Computed values

With PBE+D3(BJ), we obtain for tetragonal ordered ZnS₀.₅Se₀.₅ [P4̄m2, no. 115] (-1.5% equibiaxial strain in (110)) a volume per atom of 20.7 Å³/atom.
Calculations on Hf3ZrO8 [Pmm2] (-1.6% biaxial strain in the (100) plane) with PET-MAD-S 1.6 (machine-learned potential) yield a volume per atom of 10.9 Å³/atom.
Calculations on monoclinic In₄Te₅O [Cm, no. 8] with HSE06@PBE yield a calculated bandgap of 1.32 eV.
Calculations on hcp Cu [P63/mmc] with GGA-PBE (remark: without LO-TO splitting) yield a highest Γ-point phonon frequency of 240 cm^-1.
With PET-OMat-S (machine-learned potential), we obtain for TiO₂(B) [C2/m, no. 12] (-3% [010] uniaxial strain) a strain energy of 7.992 meV/atom and a uniaxial tensile stress (negative in compression) of -6.854 GPa.
Calculations on orthorhombic V₄CN₃ [Pmmm, no. 47] with GGA-PBEsol yield a formation enthalpy of -1.04 eV/atom.
With SevenNet-l3i5 (machine-learned potential), we obtain for RbKZn2F6 [P4/mmm] a softest optical mode frequency at q = 0 (negative if unstable) of 88.64 cm^-1.
Calculations on Ta3WC4 [Pm-3m] with GGA-PBE (remark: doubtful: it includes the strain energy of another functional's geometry) yield a formation enthalpy of -0.43 eV/atom.
With r²SCAN+rVV10, we obtain for GaBAs2 [P-6m2] a volume per atom of 22.8 Å³/atom.
With HSE, we obtain for tetragonal ordered Sn₀.₅Si₀.₅C [P4̄m2, no. 115] a calculated smallest valence-to-conduction band gap at the same k-point of 2.823 eV.
Calculations on α2-Ti₃Al (-0.75% equibiaxial strain in (0001)) with GGA-PBEsol (remark: without LO-TO splitting) yield a highest Γ-point phonon frequency of 331 cm^-1.
With r²SCAN, we obtain for monoclinic Sc₅InAlN₇ [Cm, no. 8] (-2.4% (001) biaxial strain, out-of-plane dimension fixed) a direction-averaged hole mass m_h (harmonic mean) of 0.575 m_e and a ⟨σ_∥⟩ (tension positive) of -14.17 GPa.
With r²SCAN, we obtain for monoclinic ordered Sc₀.₁₂₅Ga₀.₅Al₀.₃₇₅N [Pm, no. 6] (-3% [100] uniaxial strain) an effective mass of electrons of 0.27 m_e.
With GGA-PBE, we obtain for tetragonal ordered Hf₀.₅Zr₀.₅O₂ [I4₁/a, no. 88] (remark: doubtful) a direction-averaged hole mass m_h (harmonic mean) of 1.590 m_e.
Calculations on tetragonal CaCuO₂ [P4/mmm, no. 123] with AM05 yield a volume per atom of 11.6 Å³/atom.
Calculations on C15 HfZn2 [Fd-3m] with GGA-PBEsol yield a volume per atom of 15.8 Å³/atom. Measurements on it find a volume of 16.34 Å³/atom (diffraction).
Calculations on B2 CoFe [Pm3̄m, no. 221] (+2.4% [001] uniaxial strain, lateral dimensions fixed) with GGA-PBE yield an avg. Fermi velocity v_F of 4.040 10⁵ m/s, a spin polarisation near the Fermi level of -52.66 %, a maximum site-projected spin moment of 2.822 μ_B and a uniaxial tensile stress (negative in compression) of 6.393 GPa. Experimentally, unstrained Fe0.5Co0.5 (B2, Pm-3m) has an ordered moment of 3 μB (for Fe, ordered alloy, approximate value, polarised neutron diffraction).
With PET-MAD-S 1.6 (machine-learned potential), we obtain for cubic Li₃Pt [Fm3̄m, no. 225] a volume per atom of 13.7 Å³/atom.
Calculations on monoclinic InGaAlAs₃ [Cm, no. 8] with GFN1-xTB (tight binding) yield a volume per atom of 23.5 Å³/atom.
Calculations on WC-type NbN (at p = 12 GPa) with PET-OMat-S (machine-learned potential) yield a softest optical mode frequency at q = 0 (negative if unstable) of 552.3 cm^-1.
Calculations on tetragonal ordered Ba₂Zr₀.₅Ti₀.₅SnO₆ [I4/mmm, no. 139] (+1% equibiaxial strain in (100)) with PET-OMAD-S+D3(BJ) (machine-learned potential) yield a strain energy of 2.730 meV/atom and a ⟨σ_∥⟩ (tension positive) of 3.182 GPa.
With DFT-LDA, we obtain for SnGe [F-43m] (+3% biaxial strain in the (001) plane, other dimensions held) (remark: without LO-TO splitting) a highest Γ-point phonon frequency of 222 cm^-1.
Calculations on Sn2GeSiO8 [Cmmm] with GGA-PBEsol yield a volume per atom of 10.4 Å³/atom.
With GGA-PBEsol, we obtain for monoclinic Fe₂CuPtB₄ [Pm, no. 6] a mean distance d_avg of the 7 nearest atoms from the Cu site of 2.224 Å.
With rev-vdW-DF2, we obtain for monoclinic CrFeCl₄ [Cm, no. 8] (+2.4% (001) biaxial strain, out-of-plane dimension fixed) a calculated bandgap of 0.00 eV.
With MACE-MPA-0+D3(BJ) (machine-learned potential), we obtain for rhombohedral ordered ZnSn₀.₅Ge₀.₅O₃ [R3, no. 146] (+1.5% equibiaxial strain in (101̄0)) a volume per atom of 10.8 Å³/atom.
With GGA-PBEsol, we obtain for hexagonal HfMo₂N₃ [P6̄m2, no. 187] (remark: doubtful: it includes the strain energy of another functional's geometry) a relative energy E_rel (reference: P3̄m1 ordering) of 15.65 meV/atom.
With GGA-PBE, we obtain for monoclinic Fe₉Au₂Ga₁₀ [C2/m, no. 12] a formation enthalpy of -0.14 eV/atom.
Calculations on tetragonal HfSnTe₄ [I4̄, no. 82] (-2.4% equibiaxial strain in (001)) with PBE0@PBE yield a calculated bandgap of 1.48 eV.
With GGA-PBE, we obtain for tetragonal ordered Ta₀.₅Nb₀.₅Co₃ [P4/mmm, no. 123] (+0.8% [001] uniaxial strain) a unit-cell parameter a of 3.622 Å, a c of 7.321 Å, a crystal density of 10.85 g/cm³, a mean nearest-neighbour (NN) spacing of 2.561 Å, a shortest Nb–neighbor distance in the first coordination shell of 2.561 Å and a longest Nb–neighbour distance in the first coordination sphere of 2.573 Å.
Calculations on fluorite-type PtIn₂ with AM05 yield a bulk modulus B_0 of 107 GPa.
Calculations on hexagonal WAs₂ [P6₃/mmc, no. 194] with GGA-PBEsol (remark: doubtful) yield a G_VRH of 49.05 GPa, an isotropic Young's modulus in the Voigt–Reuss–Hill (VRH) scheme of 128.8 GPa, an elastic stiffness constant C11 of 146.5 GPa, an elastic stiffness constant C12 of 76.75 GPa, an elastic stiffness constant C13 of 85.89 GPa and an elastic stiffness constant C33 of 301.3 GPa.